Computed values

| Crystal | Space group | System | Theory | Remark | Result | experiment |
|---|---|---|---|---|---|---|
| cubic PuRu | Pm-3m | - | AM05 | doubtful | volume per atom 18.1 A^3/atom | volume 19.03 Å³/atom (diffraction) |
| rhombohedral Hf3Si4C2Ge5 | R3m | - | PET-OMAD-S (machine-learned potential) | - | lowest ω_opt(Γ) (< 0 if imaginary) 11.09 cm-1 | - |
| monoclinic C4H6Se4 | P21/c | - | r2SCAN+D3(BJ) | doubtful: the cell's symmetry or starting geometry may have kept it from a lower structure | theoretical density 3.439 g/cm^3; unit cell dimension a 3.352 Å; b-axis length 12.66 Å; c 8.516 Å; β (conventional cell) 98.87 deg | - |
| TiHfCN | P4/mmm | - | DFT-r2SCAN | - | density of states N(E) averaged over approximately EF ± 0.2 eV 0.275 states/eV per atom; average Fermi velocity 7.152 10⁵ m/s | - |
| cubic CsNa2As | Fm-3m | - | DFT (LDA) | without LO-TO splitting | highest optical phonon frequency at Γ 143 cm-1 | - |
| tetragonal TlSnBi | I4mm | - | DFT-PBEsol | - | formation energy from the elements 0.02 eV/atom | - |
| orthorhombic NiMoO4 | Cmcm | spins up-up-down-down | N12 | - | maximum local spin moment 1.473 μB; energy relative to the FM-initialized state -13.48 meV per Ni atom | NiMoO4 (C2/m): ordered moment 1.45 μB (for Ni, 1.5 K, neutron powder diffraction) |
| tetragonal Ba2CdN2 | I4/mmm | +1% uniaxial strain along [110], other dimensions held | GLLB-SC | doubtful | hole eff. mass (directional harmonic avg.) 0.882 mₑ | - |
| cubic MoMnFeGa | F-43m | - | PBEsol+DMFT | - | calculated band gap Eg 0.00 eV | - |
| cubic PdPt3Ge8 | Pm-3m | - | LAK | doubtful: it includes the strain energy of another functional's geometry | formation energy from the elements -0.17 eV/atom | - |
| GaS | I4/mmm | - | TM | - | volume per atom 17.5 A^3/atom | GaS (P63/mmc): volume 21.57 Å³/atom (diffraction) |
| tetragonal Sr2PtAuGa12 | I4/mmm | +3% biaxial strain in the (100) plane, other dimensions held | TASK | - | density of states N(E) averaged over approximately EF ± 0.4 eV 0.263 states/eV per atom | - |
| rhombohedral GeSb2Te4 | R-3m | - | DFT-r2SCAN | - | volume per atom 29.9 A^3/atom | - |
| tetragonal TiHfIn | P4/nmm | - | DFT-r2SCAN | - | density of states N(E) averaged over approximately EF ± 0.2 eV 0.925 states/eV per atom | - |
| FePt6Ni | P4/mmm | +2% biaxial strain in the (001) plane, other dimensions held | DFT-r2SCAN | - | magnetization M 0.55 Bohr magnetons per atom | - |
| monoclinic InGa5Te3Se3 | Cm | +1% biaxial strain in the (001) plane | r2SCAN+D3(BJ) | - | unit cell dimension a 17.32 Å; b-axis length 4.009 Å; c 10.43 Å; theoretical density 5.144 g/cm^3; average distance from each atom to its closest neighbor 2.514 Å; shortest Te–neighbor distance in the first coordination shell 2.634 Å | - |